Simulation summary

tetragonal V₂Y₂O₃S₃ (P4̄m2, tetragonal) by DFT (PBEsol) => net moment 0.38 μB per atom
β′-RuNb, -0.5% strain applied along the [110] axis by DFT (PBEsol) => volume 15.4 Å³ per atom [experiment: unstrained RuNb (P4/mmm): volume = 15.88 Å³/atom (diffraction)]
AlVTe4, sheet, +0.8% biaxial strain in its plane by DFT (PBEsol) => net moment 0.16 μB per atom
GeSn2N4 (P21/m) by DFT (PBEsol) => mean distance from the Sn site to its 4 nearest neighbours 2.027 Å
monoclinic Ti₄CN₃ (C2/m, monoclinic), biaxial ε∥ = +1.5%, (001) plane by MACE-MPA-0 (machine-learned potential) => volume 9.9 Å³ per atom
trigonal ZnCdS₂ (P3m1, trigonal) by PBE+D3(BJ) (remark: without LO-TO splitting) => top optical phonon 326 cm⁻¹
tetragonal IrMoO₆ (P4/mmm, tetragonal), at 10 gigapascals by DFT (PBE) => density of states at the Fermi level 0.330 states/eV per atom
orthorhombic Ta₂Au₂P₃Cl₃ (Amm2, orthorhombic) by MACE-MPA-0 (machine-learned potential) => bulk modulus 58 GPa